Simulation summary

FeRh2In (Fm-3m) | GGA-PBEsol | ΔEf -0.18 eV per atom
BeCd2ZnTe4 (R3m) | HISS | calculated band gap Eg 2.26 eV
TaPd2 (Immm) | r²SCAN | lattice constant a 2.891 Å | length of lattice vector b 3.821 Å | c 8.443 Å | density 14.02 g cm⁻³ | mean distance to the closest neighbouring atom 2.771 Å [measured: a = 2.896, b = 3.79, c = 8.397 Å (diffraction, on the paper's own axes)]
Mn5Fe (P-62m), +1.12% shear strain between [11-20] and [1-100] | r²SCAN | DOS near EF (about ±0.2 eV) 1.194 states/eV per atom | energy relative to the unstrained structure 0.499 meV per atom | τ 1.348 GPa
Mo2WN6 (C222) | GGA-PBEsol | V/N 20.6 Å3/atom
In4SeS3 (Pm) | r2SCAN+D3(BJ) | density 4.818 g cm⁻³ | mean distance to the closest neighbouring atom 2.539 Å | lattice constant a 6.778 Å | length of lattice vector b 3.916 Å | c 8.541 Å | lattice parameter β (conventional cell) 105.3 degrees
In3Al2P2As3 (Imm2) | HSE | longest P bond length in the first coordination shell 2.558 Å
BaSr3Zn2 (P4mm) | PBEsol+SOC | DOS near EF (about ±0.2 eV) 0.819 states/eV per atom
Ta6Ni3Pt (Amm2) | PET-OMat-S (machine-learned potential) | ΔEf -0.25 eV per atom
ScIn2AlN4 (C2/m) | DD-r2SCANH | calculated band gap Eg 2.78 eV
Sc4PAs3 (Cmmm), +3% uniaxial strain along [010], other dimensions held | AM05 | DOS near EF (about ±0.2 eV) 0.132 states/eV per atom
Rb2PdF5 (P4/mmm), (100) in-plane biaxial strain of +2.4% | HSE | calculated band gap Eg 0.00 eV
GaAl2P3 (P3m1), -0.8% uniaxial strain along [0001] | GGA-PBEsol | energy relative to the unstrained structure 0.651 meV per atom | uniaxial normal stress (compression negative) -1.209 GPa
CsK3BeBi2 (R3m) | HLE16 | electron effective mass m* 0.34 m_0
MgH4O2Br2 (C2/m), constrained to the MgH4O2I2 lattice | HSE | calculated band gap Eg 5.11 eV
Zn2P (C2/m) | GGA-PBEsol | V/N 15.5 Å3/atom
GaAlN2 (I-42d), (001) in-plane biaxial strain of -2.25% | r²SCAN | lowest ω_opt(Γ) (< 0 if imaginary) 218.2 cm⁻¹ | direction-averaged lattice contribution to the thermal conductivity at room temperature 112.4 W m⁻¹ K⁻¹ | lattice thermal conductivity perpendicular to the c axis at room temperature 108.7 W m⁻¹ K⁻¹ | c-axis lattice thermal conductivity at room temperature 119.9 W m⁻¹ K⁻¹ | average κL at room temperature (isotopically pure) 119.3 W m⁻¹ K⁻¹
NbCo5 (Cmmm), on the lattice of NbIr5 | HSE (remark: doubtful: the cell isn't fully relaxed) | magnetic moment per atom 1.57 μB/atom
MnIrCoGe (F-43m) | PET-OMat-S (machine-learned potential) | modulus of rigidity (Hill average) 68.11 GPa | VRH Young's modulus 182.2 GPa | second-order elastic constant C11 243.2 GPa | second-order elastic constant C12 158.1 GPa | second-order elastic constant C44 93.38 GPa | Voigt-Reuss-Hill Poisson ratio ν_VRH 0.337
Fe2Co3Mn (P4mm) | SevenNet-0 (machine-learned potential) | bulk modulus 164 GPa
InAl5P4As2 (P3m1) | GGA-PBEsol | shear sound speed (polycrystalline) 3.502 km s⁻¹ | Debye temperature from elastic constants 414.5 K
Cs2SrF4 (I4/mmm), at 1 GPa | HSE | lowest ω_opt(Γ) (< 0 if imaginary) 34.33 cm⁻¹
Mg5SSe4 (Immm), +2.4% uniaxial strain along [010] | B1WC | calculated direct band gap 2.906 eV
Pb6ZnTe7 (I4/mmm) | HSE | calculated direct band gap 1.181 eV
Ac3O4Br (P4/mmm) | AM05 | calculated direct band gap 2.702 eV
Ti2Cu3 (C2/m), on the lattice of Ti2Pd3 | r²SCAN (remark: without LO-TO splitting) | highest phonon wavenumber at q = 0 (without LO–TO splitting) 251 cm⁻¹
InGa2Se2 (Cm), constrained to the InGa2Te2 lattice | SG4 | DOS near EF (about ±0.2 eV) 0.308 states/eV per atom
TaZrCGe (P-6m2), constrained to the HfZrCGe lattice | rev-vdW-DF2 | DOS near EF (about ±0.2 eV) 0.588 states/eV per atom
cobalt arsenic sulfide (CoAsS) (Pmn2_1), under +3.6% shear between [010] and [001] | GGA-PBEsol (remark: without LO-TO splitting) | highest phonon wavenumber at q = 0 (without LO–TO splitting) 413 cm⁻¹
1T-tantalum(IV) sulfide (P-3m1), +3.6% uniaxial deformation along [11-20] | r2SCAN+D3(BJ) | lowest ω_opt(Γ) (< 0 if imaginary) 211.6 cm⁻¹
GeBi2Te4 (R-3m), -1.5% uniaxial deformation along [1-100] | rVV10 | energy relative to the unstrained structure 1.228 meV per atom | uniaxial normal stress (compression negative) -0.767 GPa
TiNbWAl (P4mm) | LDA (remark: doubtful: it includes the strain energy of another functional's geometry) | ΔEf -0.22 eV per atom